1. β-cristobalite silicon(IV) oxide (Fd-3m), uniaxial strain ∥ [001]: +2.4%: B3LYP calculated energy band gap 7.29 eV [measured: unstrained SiO2 (phase not stated): band gap = 8.95 eV]
2. TiHfC2 (Pmmn): PBEsol+D3(BJ) formation energy from the elements -0.95 eV atom⁻¹
3. GeSe, sheet, +6% biaxial strain in its plane: PBEsol E_vac − E_VBM 5.32 eV
4. TaHf5C4 (P3m1), constrained to the Ti5TaC4 lattice: PBE mean distance to the closest neighbouring atom 2.145 angstrom, average first-shell bond length around the Hf site 2.187 angstrom
5. Ba5Ge3H (I4/mcm): PET-OMAD-S (machine-learned potential) bulk elastic modulus 24 GPa
6. B1 indium mononitride, constrained to the HfN lattice: optB88-vdW calculated lowest direct band-gap energy E_dir 1.668 eV [measured: unstrained InN (P63mc): band gap = 0.7 eV (photoluminescence)]
7. Zn2Ni5Fe3 (P4/mmm), sheared by +4.5% between the [100] and [001] axes: PBE mean distance to the closest neighbouring atom 2.477 angstrom, shortest center-to-vertex distance in the Zn coordination polyhedron 2.508 angstrom, maximum first-shell Zn–neighbour separation r_max 2.599 angstrom
8. AgBSi (P63/mmc): MACE-MPA-0 (machine-learned potential) (remark: doubtful: it relaxed to a cell whose proportions differ from the given one's by over 8%) average volume per atom 14.2 Å3/atom
9. MoSSe (P3m1), +1.5% biaxial strain in the (0001) plane, other dimensions held: r2SCAN calculated lowest direct band-gap energy E_dir 0.794 eV
10. Cr2Si (P-3m1): PBEsol (remark: doubtful: it includes the strain energy of another functional's geometry) formation energy from the elements -0.18 eV atom⁻¹
11. TaCr (Cmmm), constrained to the GaTa lattice: PBE mean distance to the closest neighbouring atom 2.772 angstrom, average of the 12 shortest interatomic distances from the Cr site 2.893 angstrom
12. MoIrO5 (Amm2), (001)-plane biaxial strain: +2.4%, cell clamped out of plane: r2SCAN electronic density of states near the Fermi level (within about 0.2 eV) 0.277 states/eV per atom, E_strain 25.70 meV atom⁻¹, mean in-plane stress (negative in compression) 12.71 GPa
13. SnTiS4 (I-4m2): HSE06 calculated lowest direct band-gap energy E_dir 1.329 eV
14. PtCo5Fe4 (Cmmm), uniaxial strain ∥ [001]: -0.5%: EAM (force field) average volume per atom 11.5 Å3/atom
15. AlGaAsSb (Pmm2): PBE GH 33.24 GPa, Hill Young's modulus EH 82.72 GPa
16. Ni2PdIrSi4 (Pm): r2SCAN+rVV10 electronic density of states near the Fermi level (within about 0.2 eV) 0.240 states/eV per atom